PET-OMat-S (machine-learned potential) run on VCo4Ga3 (space group Cmmm), Cmmm order with 33% unlike pairs finished: cell volume per atom = 12.0 Å^3/atom
r²SCAN run on Ba3NiO4 (space group R-3c) finished: cell volume per atom = 18.4 Å^3/atom
r²SCAN run on V4Si2CN (space group P-3m1) finished: cell volume per atom = 11.1 Å^3/atom
r2SCAN+D3(BJ) run on SrLi4Ge3 (space group P4/mmm) finished: cell volume per atom = 20.4 Å^3/atom
PET-MAD-S 1.6 (machine-learned potential) run on Cs2Ag2HfS4 (space group C222) finished: cell volume per atom = 29.3 Å^3/atom
SevenNet-l3i5 (machine-learned potential) run on FeB-type MnB finished: cell volume per atom = 8.5 Å^3/atom [experiment: volume 8.59 Å³/atom (300 K, diffraction)]
r2SCAN+D3(BJ) run on C18H22N2O4 (space group P-1) (remark: doubtful: the cell isn't fully relaxed) finished: cell volume per atom = 8.5 Å^3/atom [experiment: volume 9.14 Å³/atom (293 K, diffraction)]
GGA-PBEsol run on Rh6Pt (space group C2/m), ε_[010] = -0.8%, uniaxial finished: cell volume per atom = 13.7 Å^3/atom
PET-OMat-S (machine-learned potential) run on CaCl2-type SnO2 (space group Pnnm) finished: cell volume per atom = 12.6 Å^3/atom [experiment: SnO2 (P42/mnm): volume 11.91 Å³/atom (diffraction)]
GGA-PBEsol run on PdTe (space group Fm-3m) finished: cell volume per atom = 20.9 Å^3/atom [experiment: PdTe (P63/mmc): volume 21.17 Å³/atom (diffraction)]
PET-MAD-S 1.6 (machine-learned potential) run on MnPdN2 (space group I-42d) finished: cell volume per atom = 11.1 Å^3/atom
r2SCAN+SOC run on Mg2ScTiIr2Zn2 (space group P-4m2) finished: cell volume per atom = 15.8 Å^3/atom
r²SCAN run on Pb7S3SeTe3 (space group R3m) finished: cell volume per atom = 30.4 Å^3/atom
GGA-PBEsol run on MoN (space group Pnma), ε_[001] = -0.8%, uniaxial finished: cell volume per atom = 9.8 Å^3/atom [experiment: unstrained MoN (P63mc): volume 10.01 Å³/atom (diffraction)]
r2SCAN-L run on Ti2ZrRuN4 (space group P-6m2) finished: cell volume per atom = 10.6 Å^3/atom
PET-OMat-S (machine-learned potential) run on Rh4Pt (space group R-3m) finished: cell volume per atom = 14.4 Å^3/atom
GGA-PBEsol run on MgLi2SiS4 (space group Ama2) finished: cell volume per atom = 20.0 Å^3/atom
GGA-PBEsol run on LaLuCu2O6 (space group R32) finished: cell volume per atom = 10.9 Å^3/atom
PET-MAD-S 1.6 (machine-learned potential) run on LaAuZn2Si (space group Imm2), +2.4% uniaxial strain along [100] finished: cell volume per atom = 19.3 Å^3/atom
GGA-PBEsol run on Mg2ScSbO6 (space group R3) finished: cell volume per atom = 11.0 Å^3/atom
r²SCAN run on MnFeCo4Ga2 (space group R3m), +1.2% biaxial strain in the (11-20) plane finished: cell volume per atom = 11.7 Å^3/atom
PET-OMat-S+D3(BJ) (machine-learned potential) run on CdS (space group P63mc) finished: cell volume per atom = 25.2 Å^3/atom [experiment: CdS (F-43m): volume 24.81 Å³/atom (diffraction)]
PET-OMat-S (machine-learned potential) run on Cd3Be2S5 (space group Imm2) finished: cell volume per atom = 20.7 Å^3/atom
GGA-PBEsol run on Mn2Pd3Ge (space group P-3m1), P = 6 GPa finished: cell volume per atom = 13.9 Å^3/atom